Computed values

Formula, Symmetry, Case, Functional, Result, experimental value
osbornite (titanium(III) nitride), -, -, DFT-PBE, atomic volume 10 Å^3/atom, volume 9.49 Å³/atom (diffraction)
Cd₅SeTe₄, "I4/mmm, #139", -, DFT-PBEsol, atomic volume 26 Å^3/atom, -
CuCl, Fm-3m, -, DFT-r2SCAN, atomic volume 16 Å^3/atom, CuCl (P63mc): volume 21.25 Å³/atom (diffraction)
InW₃, "Fm3̄m, #225", -, DFT-r2SCAN, density of states within about 0.2 eV of the Fermi energy 0.664 states/eV per atom; mean Fermi speed 4.304 10⁵ m/s; polycrystalline shear modulus in the Voigt-Reuss-Hill approximation 57.83 GPa; Young's modulus (Voigt–Reuss–Hill average) 161.4 GPa; elastic stiffness constant C11 271.2 GPa; elastic stiffness constant C12 249.8 GPa, -
SnSSe, "P6₃mc, #186", (0001) in-plane biaxial strain of -1.5%, PBE+D3(BJ), ε⊥ (normal to the (0001) plane) 1.129 %, -
MgCdZn₂S₄, "P3m1, #156", (0001) in-plane biaxial strain of -1%, DFT-HSE06, theoretical electronic band gap 2.6 eV, -
LaHfFe₄Si₄, "C2/m, #12", -, DFT-PBE, density of states within about 0.2 eV of the Fermi energy 0.763 states/eV per atom, -
moly disulfide (MoS₂), -, "sheet, -1.6% in-plane uniaxial strain perpendicular to the shortest lattice vector", DFT-HSE06, E_vac − E_CBM 4.1 eV, -